We ran DFT-LDA on GeZnSSe (P-6m2) and found that its computed E_gap is 0.39 eV.
Measurements on RbH (Fm-3m) find a band gap of 4.91 eV (powder, optical transmission). We ran DFT-LDA on RbH (rubidium hydride) (P63/mmc) and found that its computed E_gap is 3.27 eV.
Experimentally, WO3 (γ, monoclinic I) has a band gap of 2.6 eV (298 K). When tetragonal WO3 (P4/ncc) is calculated with HSE06@PBE, the computed E_gap is 2.62 eV.
We ran r2SCAN meta-GGA on RbCdCl3 (rubidium cadmium chloride) (P63mc) and found that its computed E_gap is 4.21 eV.
In experiments on MnTe (NiAs type, P63/mmc) at ambient pressure, the band gap is 1.27 eV. When MnTe (P63/mmc) (at 16 GPa) is calculated with GGA-PBE (remark: doubtful), the computed E_gap is 0.00 eV.
When Ge6SeTe5 (Cm) (-1% equibiaxial strain in (001)) is calculated with WC, the computed E_gap is 0.36 eV.
When Mg2CdZnSe4 (Pm) (+1% uniaxial deformation along [100]) is calculated with PBE0@PBE, the computed E_gap is 3.07 eV.
When Mg2GeSiN4 (Pc) is calculated with GGA-PBEsol, the computed E_gap is 3.41 eV.